First-principles data

formula, symmetry, case, method, formation energy from the elements [eV per atom], experiment
MgHgS2, I-42d, -, r2SCAN+rVV10, -0.92, -
CaTiAs2, R-3m, -, r²SCAN, -1.19, -
rhombohedral HfZr3O, "R-3, #148", -, r²SCAN, -1.22, -
HgCd2SeS2, Cmc21, -, r2SCAN+rVV10, -0.58, -
tetragonal Zr2F, "P42/mnm, #136", spin polarisation off, r²SCAN, -1.21, -
Ca7PbCu16S16, P-3m1, -, r2SCANh, -1.06, -
triclinic MgCr2F12, "P-1, #2", -, r2SCAN+rVV10, -2.73, -
NaPt4Si4, I422, -, r²SCAN, -0.74, -
BaSi, Cmcm, -, r2SCAN+rVV10, -0.55, "formation enthalpy = -100 kJ/mol (give or take 0.03, by Knudsen effusion)"
Ti2GeSi, P21/m, -, r²SCAN, -0.71, -
trigonal Hf3C2N, "P-3m1, #164", -, PBEsol, -1.34, -
tetragonal Ta3Ni4, "I4/mmm, #139", -, r²SCAN, -0.27, -
zircon-type LuCrO4, -, -, r2SCANh, -2.74, -
triclinic Ca32MnTi7N32, "P1, #1", -, r2SCANh, -1.29, -
monoclinic Cu6Mn9O20, "Cm, #8", -, r2SCAN+U, -1.56, -
cubic Sc3InO, "Pm-3m, #221", -, r²SCAN, -1.61, -
orthorhombic BiSbSe3, -, -, r2SCAN+rVV10, -0.35, -
pyrolusite (MnO2), -, -, r2SCAN+rVV10, -2.08, "formation enthalpy = -124.2 kcal/mol (pyrolusite, 298 K)"
trigonal Cu4ZnAl5, "P-3m1, #164", -, r²SCAN, -0.20, -
tetragonal Th3Ge2, "P4/mbm, #127", -, r²SCAN, -0.75, -
tetragonal Zr3S, "P42/n, #86", -, r²SCAN, -0.90, -
tetragonal K2PdF5, "P4/mmm, #123", -, r2SCAN+rVV10, -2.35, -
K2ZnBr4, P21/m, -, r²SCAN, -1.61, -
monoclinic Y4Ni3Zn, "Pm, #6", -, r²SCAN, -0.36, -
monoclinic NaZn(SO4)F, "C2/c, #15", -, r2SCAN+U, -2.03, -
Li4Pd3, I4/mmm, -, r²SCAN, -0.36, -
cubic CaB12, "Fm-3m, #225", -, r²SCAN, -0.14, -
GaF3, R-3c, no spin, r²SCAN, -2.90, "GaF3 (hexagonal, R-3c): formation enthalpy = -1163 kJ/mol"
cubic Zr4Ir7Ge6, "Im-3m, #229", -, r²SCAN, -0.84, -
ZrAsSe, P4/nmm, -, r2SCAN+rVV10, -1.23, -
trigonal MgAl2C2, "P-3m1, #164", -, r²SCAN, 0.24, -
tetragonal Ca5Sn3O, "I4/mcm, #140", -, r²SCAN, -1.25, -